Simulation summary

Calculations on cubic GaPtZrLi (F-43m) (biaxially strained by +3% in the (001) plane) with r²SCAN yield a calculated direct gap Eg,dir of 1.861 eV.
With r²SCAN, we obtain for orthorhombic BiBa4AsO8 (Cmmm) (-1.5% uniaxial strain parallel to [100]) a calculated direct gap Eg,dir of 2.462 eV.
With DD-r²SCANH, we obtain for rhombohedral Sc2Bi2SrO7 (R32) a calculated direct gap Eg,dir of 6.125 eV.
With GLLB-SC, we obtain for monoclinic Ca5Te3SSe (Cm) a calculated direct gap Eg,dir of 3.518 eV.
With HSE, we obtain for trigonal MgRaPH (P3m1) a calculated direct gap Eg,dir of 3.026 eV.
With HSE, we obtain for cubic PdTiBa2O6 (Fm-3m) a calculated direct gap Eg,dir of 1.988 eV.
With B3LYP, we obtain for orthorhombic sulfur dioxide (SO2) (P212121) (P = 4 GPa) a calculated direct gap Eg,dir of 4.276 eV.
With r²SCAN, we obtain for scheelite-type barium tungstate (I41/a) (biaxially strained by -3% in the (001) plane, cell otherwise fixed) a calculated direct gap Eg,dir of 5.357 eV.
With optPBE-vdW, we obtain for triclinic VKOBr3Cl (P1) (biaxially strained by -0.75% in the (001) plane) a calculated direct gap Eg,dir of 0.837 eV.
With B1WC, we obtain for tetragonal ZrRb2Br6 (I4/m) a calculated direct gap Eg,dir of 3.917 eV.
With B3LYP, we obtain for rhombohedral MgPb3Se2Te2 (R3m) a calculated direct gap Eg,dir of 1.505 eV.
Calculations on Rb2Cd2F4BrCl (I4mm) with HSE yield a calculated direct gap Eg,dir of 4.634 eV.
With GGA-PBEsol, we obtain for monoclinic Nb2Sn2O7 (C2/m) a calculated direct gap Eg,dir of 1.712 eV.
Calculations on orthorhombic Al2GaAs3 (Imm2) with SCAN+rVV10 yield a calculated direct gap Eg,dir of 1.849 eV.
Calculations on tetragonal AgLaSr2F8 (I4/mmm) with r²SCAN yield a calculated direct gap Eg,dir of 4.034 eV.
Calculations on cubic lithium nitride (Li3N) (Pm-3m) with HSE yield a calculated direct gap Eg,dir of 2.549 eV.
Calculations on triclinic BaCl4 (P-1) with HSE yield a calculated direct gap Eg,dir of 4.153 eV.
Calculations on orthorhombic Al3PAs2 (Imm2) (biaxially strained by +3% in the (001) plane, cell otherwise fixed) with B3LYP yield a calculated direct gap Eg,dir of 3.009 eV.
With HSE, we obtain for tetragonal PbZr2HfO8 (I-42m) (P = 7.5 GPa) a calculated direct gap Eg,dir of 3.783 eV.
In the lab, unstrained GaSb (zincblende, F-43m) shows a band gap of 0.7 eV (300 K). With HSE, we obtain for zinc-blende gallium antimonide (biaxially strained by -2% in the (001) plane) a calculated direct gap Eg,dir of 0.906 eV, an E_strained − E_unstrained of 7.474 meV/atom and an average in-plane stress (σxx + σyy)/2 (tensile > 0) of -2.020 GPa.
With PBEsol+D3(BJ), we obtain for CsAgCaH4 (I4mm) a calculated direct gap Eg,dir of 1.519 eV.
With MS2, we obtain for Na3AuSe2 (R-3c) a calculated direct gap Eg,dir of 2.936 eV.
Calculations on rhombohedral AgMgCl3 (R-3) (biaxially strained by +4.5% in the (0001) plane) with r²SCAN0 yield a calculated direct gap Eg,dir of 5.724 eV.
Calculations on InSbSSe2 (P3m1) (+1.5% shear strain between [11-20] and [1-100]) with DD-RSH-CAM yield a calculated direct gap Eg,dir of 0.840 eV.